monoclinic Ba2SiO4 (#11) by r²SCAN-L (remark: doubtful) => direction-averaged hole mass m_h (harmonic mean) 4.803 m_0
triclinic C8H10INO (#2) by rVV10 => VRH shear modulus G 6.49 GPa, Hill Young's modulus E_H 17.24 GPa, ν (Hill average) 0.328
tetragonal Ba5Bi2OSe (#123), on the lattice of Ba5Bi2OTe by r2SCAN => CBM effective mass 0.27 m_0
orthorhombic GdCu2 (#74) by HSEsol => average DOS within approximately ±0.2 eV of the Fermi level 0.523 states/eV per atom, spin polarisation of the electronic states near the Fermi level 4.20 %, highest spin moment of any atom 7.191 μ_B
hexagonal Hf3Zr3Ge2Si (#189) by LDA (remark: doubtful: it includes the strain energy of another functional's geometry) => E_form -0.69 eV atom⁻¹
CoNiCu (P3m1), at 4 GPa by rSCAN => average DOS within approximately ±0.2 eV of the Fermi level 0.925 states/eV per atom, ⟨v_F⟩ 3.481 10⁵ m/s, spin polarisation of the electronic states near the Fermi level -69.30 %, highest spin moment of any atom 1.935 μ_B
rhombohedral CuGaSi2O6 (#146), +2% biaxial strain in the (0001) plane by r2SCAN => energy difference ΔE with respect to the unstrained lattice 11.50 meV per atom, average in-plane stress (σ_xx + σ_yy)/2 (tensile > 0) 10.50 GPa
hexagonal MgSe2 (#194) by LDA (VWN) (remark: doubtful: it includes the strain energy of another functional's geometry) => energy per atom referenced to the Pa-3 structure 529.9 meV per atom
wurtzite-derived β-CuGaO2, -2.4% biaxial strain in the (010) plane by PBEsol => V/N 11.4 A^3/atom [experimental value: unstrained CuGaO2 (Pna21): volume 11.90 Å³/atom (293 K, diffraction)]
tetragonal AuAlS2 (#84) by PET-MAD-S 1.6 (machine-learned potential) => elastic stiffness c44 6.69 GPa, ν (Hill average) 0.252, polycrystalline longitudinal sound velocity 2.272 km/s, polycrystalline transverse sound velocity 1.308 km/s, Θ_D (elastic) 145.4 K
monoclinic ZrMoWO8 (#8) by HSE06 => computed band gap 4.26 eV
monoclinic Pb2ZnO2Cl2 (#12), -1.5% biaxial strain in the (001) plane by r²SCAN+rVV10 => V/N 19.5 A^3/atom
monoclinic Cs2Se5 (#12) by LDA => E_form -0.64 eV atom⁻¹
monoclinic InAl5Sb6 (#6), +1% biaxial strain in the (001) plane by LDA (remark: doubtful: the result may have an error that comes from the set-up or the analysis) => CBM effective mass 0.15 m_0
orthorhombic Nb4MnRu (#59) by r2SCAN => average DOS within approximately ±0.4 eV of the Fermi level 0.626 states/eV per atom
trigonal Au4In3Sn2Sb (#156) by MS0 (remark: doubtful: it includes the strain energy of another functional's geometry) => E_form -0.28 eV atom⁻¹